DFT-PBE predicts that Mg1 S3 Zn2 [I4̄m2, no. 119] has a V/N of 21.3 Å³ per atom.
PET-OMAD-S (machine-learned potential) gives Mo1 P1 [P6̄m2, no. 187] (-0.5% uniaxial strain along [11-20]) a V/N of 14.0 Å³ per atom. In the lab, unstrained Mo1 P1 (P-6m2) shows a volume of 14.35 Å³/atom (diffraction).
rigid-ion Morse (force field) predicts that rutile SnO₂ [P4₂/mnm, no. 136] (+2.25% biaxial strain in the (001) plane) has a V/N of 12.4 Å³ per atom. In experiments on unstrained SnO2 (P42/mnm), the volume is 11.91 Å³/atom (diffraction).
MS2 gives LaAl6 [Pm-3m] a V/N of 31.3 Å³ per atom.
DFT-PBEsol predicts that N4 Ru1 Zr3 [I4/mmm, no. 139] has a V/N of 11.3 Å³ per atom.
DFT (LDA) predicts that face-centered cubic Ir has a V/N of 13.8 Å³ per atom. Experiment gives it a volume of 14.15 Å³/atom (diffraction).
DFT-r2SCAN predicts that Mo [Im-3m] (at 2.5 GPa) has a V/N of 15.5 Å³ per atom. Experimentally, Mo (Im-3m) at ambient pressure has a volume of 15.57 Å³/atom (diffraction).
DFT-r2SCAN predicts that N2 Nb1 V1 [P6̄m2, no. 187] has a V/N of 9.7 Å³ per atom.
SevenNet-0 (machine-learned potential) predicts that antifluorite Rb₂Se [Fm3̄m, no. 225] (+1.5% biaxial strain in the (001) plane) has a V/N of 45.6 Å³ per atom. In the lab, unstrained Rb2Se (Fm-3m) shows a volume of 42.97 Å³/atom (diffraction).
DFT-PBEsol predicts that C54 NbSi₂ has a V/N of 14.4 Å³ per atom. Measurements on NbSi2 (P6222) find a volume of 14.60 Å³/atom (diffraction).
optB88-vdW gives L10 PtZn a V/N of 14.8 Å³ per atom. In experiments on it, the volume is 14.40 Å³/atom (diffraction).
PBE+D3 predicts that B1 C1 Li1 [P6₃/mmc, no. 194] has a V/N of 7.6 Å³ per atom.